r²SCAN+D3(BJ) predicts that C16H4Cl4N4 (P-1) (at 1 GPa) has a V/N of 11.7 Å3/atom. In the lab, C16H4Cl4N4 (P-1) at ambient pressure shows a volume of 12.89 Å³/atom (296 K, diffraction). HSE06+D3(BJ) predicts that C6H14AuN4O12 (No. 2) has a N(E) within ~0.4 eV of E<sub>F</sub> of 0.076 states/eV per atom. DFT-PBEsol gives Cu<sub>3</sub>Ni<sub>2</sub>Zr (P6/mmm, #191) (remark: doubtful: the average over energy may be far from the value at the Fermi level itself, and can even change the other way) a N(E) within ~0.2 eV of E<sub>F</sub> of 0.573 states/eV per atom. DFT-r2SCAN predicts that ZrBi<sub>2</sub>BaO<sub>6</sub> (R3, #146) has a V/N of 16.4 Å3/atom. PBEsol+D3 predicts that laitakarite (Bi<sub>4</sub>Se<sub>3</sub>) (biaxially strained by -1% in the (10-10) plane) has a computed energy band gap of 0.00 eV. rev-vdW-DF2 gives In<sub>2</sub>Se<sub>5</sub> (Cc, #9) a ΔH<sub>f</sub> of -0.33 eV atom⁻¹. WC predicts that Au<sub>3</sub>Na<sub>2</sub>CsSb<sub>2</sub> (R-3m, #166) has a bulk modulus of 27 GPa. DFT-HSE06 gives Pd3Ni13 (P-6m2) (at 2.5 GPa) a N(E) within ~0.4 eV of E<sub>F</sub> of 0.393 states/eV per atom, a spin polarization P close to the Fermi level of -49.22 % and a highest spin magnetic moment among all atomic sites of 1.117 μB. SevenNet-l3i5 (machine-learned potential) predicts that AuNi<sub>2</sub>V<sub>2</sub> (P4/mbm, #127) has a ΔH<sub>f</sub> of -0.08 eV atom⁻¹. optB88-vdW+SOC predicts that Ga<sub>4</sub>Mn<sub>3</sub>PdY<sub>2</sub> (P-4m2, #115) has a magnetic moment per atom of 0.96 Bohr magnetons per atom. DFT-r2SCAN gives ordered Ta<sub>1.5</sub>Nb<sub>0.5</sub>O<sub>5</sub> (Cm, #8) (biaxially strained by -0.8% in the (001) plane) a V/N of 13.7 Å3/atom. DFT-HSE06 gives FeIr2Al4 (I4/mmm) a N(E) within ~0.4 eV of E<sub>F</sub> of 0.184 states/eV per atom. DFT-r2SCAN predicts that WC-type ZrTe (+2.4% strain applied along the [11-20] axis) has an a-axis length of 3.812 angstrom, a cell parameter along the c axis of 3.840 angstrom, a ρ of 7.409 g/cm^3, an average nearest-neighbor distance of 2.924 angstrom, a minimum first-shell distance around Zr of 2.924 angstrom and a longest Zr bond length in the first coordination shell of 2.938 angstrom. In experiments on unstrained ZrTe (P-6m2), a = 3.763, c = 3.862 Å (diffraction). MACE-MPA-0 (machine-learned potential) predicts that Co<sub>7</sub>Rh (Fm-3m, #225) has a V/N of 11.5 Å3/atom. DFT-r2SCAN gives AlB2-type TaB<sub>2</sub> (P6/mmm, #191) an elastic tensor component C<sub>13</sub> of 208.6 GPa, an elastic tensor component C<sub>33</sub> of 465.9 GPa, an elastic tensor component C<sub>44</sub> of 215.7 GPa, a ν<sub>VRH</sub> of 0.235, a polycrystalline longitudinal elastic wave velocity v<sub>l</sub> of 6.919 km/s and a v<sub>t</sub> (polycrystal) of 4.072 km/s. DFT-PBEsol gives CdHgSeTe (Pmm2) (+2% biaxial strain in the (010) plane) a computed energy band gap of 0.00 eV. DFT-HSE06 predicts that Sr3CoC3P2N (Pm) has a computed energy band gap of 0.79 eV. DFT-PBEsol gives Cu<sub>2</sub>PdCo<sub>2</sub> (C2/m, #12) (120° magnetic spiral) a magnetic moment per atom of 0.00 Bohr magnetons per atom. DFT (LDA) predicts that CuAu2Sn4 (R-3m) (remark: doubtful: it includes the strain energy of another functional's geometry) has a ΔH<sub>f</sub> of -0.05 eV atom⁻¹. vdW-DF-C09 predicts that Zn<sub>4</sub>CdMgS<sub>6</sub> (Cm, #8) has an electron effective mass m* of 0.17 mₑ. BEEF-vdW gives V<sub>4</sub>Co<sub>3</sub>SrO<sub>12</sub> (Im-3, #204) (in the CaCo<sub>3</sub>V<sub>4</sub>O<sub>12</sub> lattice) a highest spin magnetic moment among all atomic sites of 1.448 μB. DFT-r2SCAN predicts that Zn<sub>3</sub>AuSr<sub>4</sub> (Pmm2, #25) has a bulk modulus of 29 GPa. TM gives Hf3TiP4 (P-6m2) (P-6m2 order with 0% unlike pairs) (remark: doubtful: it includes the strain energy of another functional's geometry) a ΔH<sub>f</sub> of -1.32 eV atom⁻¹. DFT-PBEsol predicts that Al<sub>2</sub>NiMn (P4/mmm, #123) has a minimum optical phonon frequency ω<sub>min</sub> at the Γ point (imaginary modes negative) of 184.3 cm^-1.